Calculated properties

Calculations on Al₃GaPSb₃ (space group R3m, rhombohedral) with OFR2 yield a formation energy of -0.22 eV per atom. With r²SCAN+SOC, we obtain for Pb₅Se₄Te (space group R3m, rhombohedral) an atomic volume of 33.7 Å³ per atom. Calculations on ZnMg3S3Se (space group R3m) (+1% biaxial strain in the (11-20) plane) with sX-LDA yield a theoretical band gap of 2.72 eV. Calculations on lead sulfide (space group R3m, rhombohedral) with vdW-DF-C09 yield an atomic volume of 31.1 Å³ per atom. When PbS (Fm-3m) is measured, the volume is 25.86 Å³/atom (120 K, diffraction). With MACE-MPA-0 (machine-learned potential), we obtain for Cs3Au3P2 (space group R-3m) (remark: without LO-TO splitting) a maximum zone-center phonon frequency (no LO-TO splitting) of 300 1/cm. Calculations on Rh2CuAl (space group P4/mmm) with HISS yield a lowest zone-center optical phonon frequency (negative if imaginary) of 106.0 1/cm. With PET-OMAD-S (machine-learned potential), we obtain for MgTi2Ir (space group Fm-3m) a lowest zone-center optical phonon frequency (negative if imaginary) of 124.3 1/cm. Calculations on InGa4P2Sb3 (space group R3m) with DFT-PBEsol (remark: without LO-TO splitting) yield a maximum zone-center phonon frequency (no LO-TO splitting) of 347 1/cm.